Calculated properties

[MACE-MPA-0 (machine-learned potential)] RbInBiH (space group P3m1): E_f = -0.2 eV/atom
[rVV10] C8H10ClNO (space group P-1): E_f = -0.3 eV/atom
[r2SCAN] tetragonal LaRhGa4Si2 (space group P4/mmm, tetragonal): E_f = -0.5 eV/atom
[BEEF-vdW] orthorhombic Nb5P (space group Cmmm, orthorhombic) (remark: doubtful: it includes the strain energy of another functional's geometry): E_f = -0.2 eV/atom
[optPBE-vdW] orthorhombic Mg5Zn (space group Pmma, orthorhombic) (remark: doubtful: it includes the strain energy of another functional's geometry): E_f = 0.0 eV/atom
[r2SCAN] tetragonal LiNiO2 (space group I4_1/amd, tetragonal): E_f = -1.5 eV/atom; vs measured: LiNiO2 (R-3m): formation enthalpy = -593.2 kJ/mol, or -1.537 eV/atom (powder, 298 K, high-temperature oxide melt drop solution calorimetry)
[MACE-MPA-0 (machine-learned potential)] SrCa2CuSi2O8 (space group P-3m1): E_f = -2.7 eV/atom
[BLYP] trigonal Co5Pd (space group P-3m1, trigonal) (remark: doubtful: it includes the strain energy of another functional's geometry): E_f = 0.1 eV/atom